{"compound": "Ca4Zr3O10", "space_group": "I4/mmm, tetragonal", "method": "r2SCAN", "enthalpy of formation [eV atom⁻¹]": -3.37}
{"compound": "Ce2PdZnO6", "space_group": "R-3, rhombohedral", "method": "MACE-MPA-0+D3(BJ) (machine-learned potential)", "volume [A^3/atom]": 12.9}
{"compound": "ScAuGe", "space_group": "P63mc", "system": "+0.5% uniaxial strain along [11-20]", "method": "PBEsol", "unit-cell parameter a [angstrom]": 4.307, "unit-cell parameter c [angstrom]": 6.781, "mass per unit volume [g/cm³]": 9.554, "mean distance to the closest neighbouring atom [angstrom]": 2.659, "minimum first-shell distance around Ge [angstrom]": 2.576, "longest Ge–neighbour distance in the first coordination sphere [angstrom]": 3.205, "experiment": "unstrained ScAuGe (P63mc): a = 4.308, c = 6.846 Å (X-ray diffraction)"}
{"compound": "AgCuCdSiSe4", "space_group": "I-4, tetragonal", "system": "+3.6% uniaxial deformation along [110], cell otherwise fixed", "method": "r2SCAN", "remark": "without LO-TO splitting", "ω_max(Γ) [cm-1]": 383}
{"compound": "LaHgPO", "space_group": "P4/nmm, tetragonal", "method": "PBEsol", "volume [A^3/atom]": 19.1}
{"compound": "Cd2Zn3Se4Te", "space_group": "Imm2, orthorhombic", "method": "vdW-DF-C09", "remark": "doubtful", "directionally averaged hole effective mass (harmonic mean) [m₀]": 0.204}
{"compound": "HfNb2Si2C5", "space_group": "P3m1", "method": "SevenNet-0 (machine-learned potential)", "enthalpy of formation [eV atom⁻¹]": -0.10}
{"compound": "Ba3Al4O9", "space_group": "R-3m, rhombohedral", "method": "mTASK", "conduction-band effective mass [m₀]": 0.87}